Simulation summary

crystal; space group; case; measured; functional; remark; result
ScPt3Ga3; R-3; -; -; r²SCAN; -; "a-axis lattice constant 6.753 Å; lattice parameter c 17.60 Å; density 12.04 g/cm³; average distance from each atom to its closest neighbor 2.561 Å; min. internuclear distance 2.528 Å"
Y5Co2Si; Fmmm; Cu substituting for Co (site 1 of 2), 1 in 8; -; r²SCAN; -; "a-axis lattice constant 10.44 Å; b-axis lattice constant 10.63 Å; lattice parameter c 13.32 Å; d_avg (doped site to nearest atom) 2.615 Å; ΔV_atom/V_atom 0.104 %"
Y2CI2; R-3m; Ge incorporated on the C sublattice (Ge_C), 1 of 7 replaced; -; r²SCAN+D3(BJ); -; "a-axis lattice constant 3.908 Å; lattice parameter c 31.46 Å; mean distance between the dopant and its 6 nearest neighbours 2.796 Å; ΔV_atom/V_atom 2.865 %"
Pd2NiZn; P4/mmm; Cd substituting for Zn, 1 in 8; -; r²SCAN; doubtful: the cells may be in different spin or electronic states, so their differences needn't come from the stated change; "a-axis lattice constant 4.271 Å; lattice parameter c 2.973 Å; mean distance between the dopant and its 8 nearest neighbours 2.677 Å; ΔV_atom/V_atom 2.171 %"
ZrNCl; -; O substituting for N in a sheet, 1 in 8; -; r²SCAN; -; "a-axis lattice constant 3.561 Å; b-axis lattice constant 4.150 Å; thickness d from the bottommost to the topmost atom 5.603 Å; mean distance between the dopant and its 4 nearest neighbours 2.201 Å; change in the in-plane area per atom 1.097 %"
MgPt5P; P4/mmm; Se substituting for P, 1 in 4; -; r²SCAN; -; "a-axis lattice constant 3.928 Å; lattice parameter c 6.995 Å; mean distance between the dopant and its 8 nearest neighbours 2.512 Å; ΔV_atom/V_atom 1.489 %"
β-TeO3; -; -; a = 4.901, c = 13.03 Å (powder X-ray diffraction), density 5.07 g/cm³; HSE; -; "a-axis lattice constant 4.959 Å; lattice parameter c 13.01 Å; density 6.317 g/cm³; average distance from each atom to its closest neighbor 1.905 Å; min. internuclear distance 1.905 Å"
PtSi; -; (101)-oriented film, ca. 8 Å thick; -; GGA-PBEsol; -; "a-axis lattice constant 8.217 Å; b-axis lattice constant 9.424 Å; average distance from each atom to its closest neighbor 2.362 Å; thickness d from the bottommost to the topmost atom 7.159 Å"
Mn5Co6Ge; Immm; -; -; r²SCAN; -; "a-axis lattice constant 4.013 Å; b-axis lattice constant 5.690 Å; lattice parameter c 12.06 Å; density 8.452 g/cm³; average distance from each atom to its closest neighbor 2.457 Å; mean nearest-neighbour (NN) distance of manganese for a coordination number of 8 2.460 Å"
Sr2GdNbO6; P21/c; Y substituting for Sr, 25% Y; -; GGA-PBEsol; -; "a-axis lattice constant 5.714 Å; b-axis lattice constant 5.906 Å; lattice parameter c 9.926 Å; mean distance between the dopant and its 8 nearest neighbours 2.487 Å; ΔV_atom/V_atom -1.948 %"
Hf2VN3; P-3m1; -; -; r²SCAN; doubtful; "a-axis lattice constant 3.150 Å; lattice parameter c 7.463 Å"
L12 NbRu3; Pm-3m; Sc incorporated on the Nb sublattice (Sc_Nb), 1 of 8 replaced; -; r²SCAN; -; "a-axis lattice constant 3.876 Å; mean distance between the dopant and its 12 nearest neighbours 2.778 Å; ΔV_atom/V_atom 0.349 %"
Sc2Pt4AlGe; Amm2; Ir incorporated on the Pt sublattice (Ir_Pt) (next to 1 Al, 2 Ge, 4 Pt and 4 Sc), 1 of 12 replaced; -; r²SCAN; -; "a-axis lattice constant 7.174 Å; b-axis lattice constant 3.517 Å; lattice parameter c 10.44 Å; mean distance between the dopant and its 11 nearest neighbours 2.838 Å; ΔV_atom/V_atom -0.272 %"
MgTaIr2; P4/mmm; -; -; r²SCAN; -; "a-axis lattice constant 3.015 Å; lattice parameter c 6.875 Å"
Ba2CuZn; P6_3/mmc; Fe incorporated on the Cu sublattice (Fe_Cu), 1 of 8 replaced; -; r²SCAN; -; "a-axis lattice constant 4.518 Å; lattice parameter c 17.14 Å; mean distance between the dopant and its 3 nearest neighbours 2.592 Å; ΔV_atom/V_atom 0.342 %"
MgAl2Se4; R-3m; -; -; HSE06+D3; -; "a-axis lattice constant 3.868 Å; lattice parameter c 39.08 Å; density 3.878 g/cm³; average distance from each atom to its closest neighbor 2.387 Å; average interlayer spacing 13.03 Å"
Sn5Ge3Si4; Pm; P incorporated on the Sn sublattice (P_Sn) (site 5 of 5), 1 of 10 replaced; -; r²SCAN; -; "a-axis lattice constant 7.325 Å; b-axis lattice constant 4.169 Å; lattice parameter c 10.18 Å; mean distance between the dopant and its 4 nearest neighbours 2.524 Å; ΔV_atom/V_atom -2.151 %"
ordered Sn0.2Ge0.8Te; Cm; Bi incorporated on the Te sublattice (Bi_Te) (site 5 of 5), 1 of 15 replaced; -; GGA-PBEsol; -; "a-axis lattice constant 7.522 Å; b-axis lattice constant 4.195 Å; lattice parameter c 17.31 Å; mean distance between the dopant and its 6 nearest neighbours 2.957 Å; ΔV_atom/V_atom -0.259 %"
mullite-type Bi2Fe4O9; -; Cl incorporated on the O sublattice (Cl_O) (site 1 of 4), 1 of 18 replaced; -; r²SCAN; not the ground state; "a-axis lattice constant 8.145 Å; b-axis lattice constant 8.548 Å; lattice parameter c 6.114 Å; mean distance between the dopant and its 2 nearest neighbours 2.320 Å; ΔV_atom/V_atom 3.403 %"
ordered In0.625Ga0.375Se0.5S0.5; P3m1; -; -; rVV10; -; "a-axis lattice constant 3.925 Å; lattice parameter c 32.39 Å"
ordered LuTa0.5Nb0.5O4; P2; Ti incorporated on the Lu sublattice (Ti_Lu) (site 2 of 2), 1 of 4 replaced; -; r²SCAN; -; "a-axis lattice constant 4.921 Å; b-axis lattice constant 5.713 Å; lattice parameter c 5.177 Å; mean distance between the dopant and its 8 nearest neighbours 2.370 Å; ΔV_atom/V_atom 2.519 %"
Sr2CaIr; Pnma; -; -; r²SCAN; -; "a-axis lattice constant 7.902 Å; b-axis lattice constant 9.859 Å; lattice parameter c 6.902 Å; density 5.034 g/cm³; average distance from each atom to its closest neighbor 2.952 Å; min. internuclear distance 2.811 Å"
LaTi2Zn9; R-3m; Zr incorporated on the Ti sublattice (Zr_Ti), Zr doping level: 25%; -; r²SCAN; -; "a-axis lattice constant 5.217 Å; lattice parameter c 25.12 Å; mean distance between the dopant and its 15 nearest neighbours 3.041 Å; ΔV_atom/V_atom 1.413 %"
CsC2N2I3; Pmmn; P incorporated on the N sublattice (P_N), 1 of 8 replaced; -; r²SCAN; -; "a-axis lattice constant 6.876 Å; b-axis lattice constant 16.49 Å; lattice parameter c 4.733 Å; d_avg (doped site to nearest atom) 1.551 Å; ΔV_atom/V_atom 1.988 %"
Co3Ni5; Cmmm; Pt incorporated on the Ni sublattice (Pt_Ni) (site 3 of 3), 1 of 20 replaced; -; r²SCAN; -; "a-axis lattice constant 6.922 Å; b-axis lattice constant 7.176 Å; lattice parameter c 3.481 Å; mean distance between the dopant and its 12 nearest neighbours 2.537 Å; ΔV_atom/V_atom 1.777 %"
TiPtAl; P63/mmc; Cd substituting for Al, 1 in 12; -; r²SCAN; doubtful: the k-mesh, or the interpolation on it, may be too coarse; "a-axis lattice constant 4.443 Å; lattice parameter c 5.384 Å"
Mg2Rh; C2/m; -; -; r²SCAN; -; "a-axis lattice constant 4.490 Å; b-axis lattice constant 4.489 Å; lattice parameter c 5.487 Å; density 4.981 g/cm³; average distance from each atom to its closest neighbor 2.664 Å; mean nearest-neighbour (NN) distance of rhodium for a coordination number of 8 2.666 Å"
ordered Hf0.5Ti0.5As0.5P0.5; P-3m1; Sb incorporated on the As sublattice (Sb_As), 1 of 8 replaced; -; r²SCAN; -; "a-axis lattice constant 3.655 Å; lattice parameter c 12.26 Å; mean distance between the dopant and its 6 nearest neighbours 2.808 Å; ΔV_atom/V_atom 1.283 %"
InGa3; P4mm; Sn substituting for In, 1 in 8; -; GGA-PBEsol; -; "a-axis lattice constant 4.163 Å; lattice parameter c 4.579 Å; mean distance between the dopant and its 12 nearest neighbours 3.063 Å; ΔV_atom/V_atom 0.112 %"
Si3CGe2; P3m1; Sb incorporated on the Ge sublattice (Sb_Ge) (site 1 of 2), 1 of 8 replaced; -; r²SCAN; -; "a-axis lattice constant 3.698 Å; lattice parameter c 9.085 Å; mean distance between the dopant and its 4 nearest neighbours 2.507 Å; ΔV_atom/V_atom 2.689 %"
Ba3MgAg2; P4/mmm; -; -; r²SCAN; -; "a-axis lattice constant 4.127 Å; lattice parameter c 12.90 Å; density 4.929 g/cm³; average distance from each atom to its closest neighbor 3.577 Å; min. internuclear distance 3.527 Å"
CoAg2Cu; P3m1; Pd incorporated on the Cu sublattice (Pd_Cu) (next to 3 Ag and 9 Cu), Pd doping level: 16.7%; -; r²SCAN; -; "a-axis lattice constant 2.745 Å; lattice parameter c 26.68 Å; mean distance between the dopant and its 12 nearest neighbours 2.742 Å; ΔV_atom/V_atom 0.817 %"